Q: What does optB86b-vdW give for TiNbS₄ (C2/m, monoclinic)?
A: The volume is 18.9 Å³/atom.

Q: What does r2SCANh give for CuGa₅Se₈ (P4̄2m, tetragonal)?
A: The volume is 23.8 Å³/atom.

Task: estimate the r²SCAN result for chalcopyrite MgSiSb₂.
Answer: volume 30.1 Å³/atom

Task: estimate the B3LYP result for Si29C3 (I-43m) (no spin).
Answer: volume 18.4 Å³/atom

Task: estimate the r²SCAN result for Fe3Co4Ge2 (P-3m1).
Answer: volume 11.5 Å³/atom

Q: What does r2SCAN+U give for Sr₃TiVO₇ (I4mm, tetragonal)?
A: The volume is 12.8 Å³/atom.

Q: What does r²SCAN give for Hf3Pd2PtGa3 (P-6)?
A: The volume is 17.1 Å³/atom.

Task: estimate the r2SCANh result for TiS₂ (I4₁md, tetragonal) (nonmagnetic calculation).
Answer: volume 19.7 Å³/atom
In experiments on TiS2 (C2/m), the volume is 39.12 Å³/atom (diffraction).